Pt2SnTe6, 2D sheet by DFT (PBEsol) → ΔHf -0.24 eV atom⁻¹
Ti3PtSi4 [Pm], +2% biaxial strain in the (001) plane, other dimensions held by DFT (PBEsol) → near-Fermi-level density of states (DOS, window half-width ≈ 0.2 eV) 0.668 states/eV per atom, average in-plane stress (σxx + σyy)/2 (tensile > 0) 6.771 GPa
hexagonal silver(I) oxide [P-3m1] by PBE+D4 → D(EF) 0.674 states/eV per atom, avg. Fermi velocity vF 3.665 10⁵ m/s
NbTaScYO8 [P2], -2.4% uniaxial strain along [001] by LAK → mh* (harmonic average over directions) 1.934 m_e
hexagonal molybdenum disilicide by WC → arithmetic mean of the Voigt and Reuss shear moduli 156.2 GPa, Young's modulus E in the Hill approximation 376.3 GPa, second-order elastic constant C11 425.6 GPa, second-order elastic constant C12 76.09 GPa, second-order elastic constant C13 120.7 GPa, second-order elastic constant C33 430.6 GPa; vs experiment: MoSi2 (I4/mmm): shear modulus = 191 GPa, Young's modulus = 421.69 GPa (293 K)
ZrO2 (zirconium dioxide) [Pca21] by DFT (PBEsol) → ΔHf -3.70 eV atom⁻¹; vs experiment: ZrO2 (phase not stated): formation enthalpy = -258.2 kcal/mol (298 K)
ordered ZrS0.5Se1.5, 2D sheet, on the lattice of Mo2SSe3 by DFT (PBEsol) → WF 5.27 eV
Sn3Ag12Sb [Pmm2] by LAK → calculated bandgap 0.00 eV
Sc4YN5 [I4/mmm], -1% uniaxial strain along [001] by PET-OMat-S (machine-learned potential) → strain energy Es 1.315 meV/atom, uniaxial normal stress (compression negative) -3.456 GPa
rock-salt BaO [Fm-3m] by PET-OMat-S+D3(BJ) (machine-learned potential) (remark: without LO-TO splitting) → highest phonon wavenumber at q = 0 (without LO–TO splitting) 106 cm^-1; vs experiment: highest zone-centre phonon = 146 cm⁻¹ (infrared TO mode)
RuCoNi2Si8 [P2/m] by r2SCAN meta-GGA (remark: doubtful: it includes the strain energy of another functional's geometry) → ΔHf -0.36 eV atom⁻¹
V3ZrC4 [R-3m], on the lattice of ZrNb3C4 by DFT (PBE) → near-Fermi-level density of states (DOS, window half-width ≈ 0.2 eV) 0.637 states/eV per atom
SrMgSe2 [R-3m] by DFT (PBE) (remark: without LO-TO splitting) → highest phonon wavenumber at q = 0 (without LO–TO splitting) 245 cm^-1
HfSi (hafnium monosilicide) [Cmmm] by PBEsol+SOC → near-Fermi-level density of states (DOS, window half-width ≈ 0.2 eV) 0.387 states/eV per atom
Sn2ZnMgO6 [R3], on the lattice of MgZnGe2O6 by HSE06@PBE → calculated bandgap 4.98 eV
Zr2V3W4Mo [Cmm2], +1% uniaxial strain along [010] by r2SCAN meta-GGA → first-shell V bond distance (max.) 3.139 angstrom, average strain perpendicular to the loading direction -0.309 %